r²SCAN predicts that Sr4PN3 (space group Cm, No. 8) has a V/N of 25 Å3/atom. r²SCAN gives wurtz-kesterite Ag2ZnSiS4 a V/N of 21 Å3/atom. r²SCAN gives scheelite-type LuVO4 (space group I41/a) (-1% biaxial strain in the (110) plane) a V/N of 11 Å3/atom. Experimentally, unstrained LuVO4 (I41/amd) has a volume of 12.80 Å³/atom (298 K, diffraction). PBEsol predicts that CdZnPb2As4 (space group I-4, No. 82) has a V/N of 28 Å3/atom. HSE06 gives BaMgLi2V2O8 (space group P-3, No. 147) a V/N of 12 Å3/atom. HSE06 predicts that Ag2Ga2Se3Te (space group C2) has a V/N of 27 Å3/atom. Stillinger-Weber (force field) gives Hg3Zn2Te5 (space group I-4m2, No. 119) a V/N of 31 Å3/atom. SevenNet-l3i5+D3(BJ) (machine-learned potential) gives La2IBr5 (space group Cm, No. 8) a V/N of 32 Å3/atom. PBEsol predicts that InBiO4 (space group Cmmm) (-1.5% biaxial strain in the (001) plane) has a V/N of 13 Å3/atom. HSEsol gives Y2MnZnC (space group P4/mmm) (remark: doubtful) a V/N of 19 Å3/atom. HISS predicts that Ba2Sn3O8 (space group C2/m, No. 12) (-0.75% (001) biaxial strain) has a V/N of 16 Å3/atom. HISS predicts that MgZrIrCu (space group F-43m) has a V/N of 16 Å3/atom. SOGGA11 predicts that GaAlBAs3 (space group P3m1) (-3% biaxial strain in the (0001) plane) has a V/N of 19 Å3/atom. PBEsol gives CaTa2O6 (space group P4/mmm, No. 123) a V/N of 13 Å3/atom. Measurements on CaTa2O6 (Pnma) find a volume of 12.41 Å³/atom (diffraction). r²SCAN+SOC predicts that TaNbCo3Cu (space group R3m, No. 160) has a V/N of 13 Å3/atom. optB88-vdW predicts that TiMoCN (space group P-3m1, No. 164) has a V/N of 10 Å3/atom. Stillinger-Weber (force field) gives Hg2SeS (space group P-4m2, No. 115) a V/N of 27 Å3/atom. r²SCANh gives CsRbAgSb (space group Ama2, No. 40) a V/N of 40 Å3/atom. SCAN+rVV10 predicts that Rb2NaCaF6 (space group Fm-3m, No. 225) (under 3 GPa) has a V/N of 16 Å3/atom. AM05 predicts that CoZn (space group Pm-3m, No. 221) has a V/N of 11 Å3/atom. LDA gives Cd3HgTe4 (space group P-4m2, No. 115) a V/N of 33 Å3/atom. PET-OMat-S (machine-learned potential) predicts that Ta2WV2C5 (space group P3m1) has a V/N of 10 Å3/atom. MACE-MPA-0 (machine-learned potential) gives Zr6ScGa2N3 (space group C2/m, No. 12) a V/N of 17 Å3/atom. BLYP gives CdO (space group Fm-3m) a V/N of 14 Å3/atom. Experiment gives it a volume of 12.94 Å³/atom (diffraction).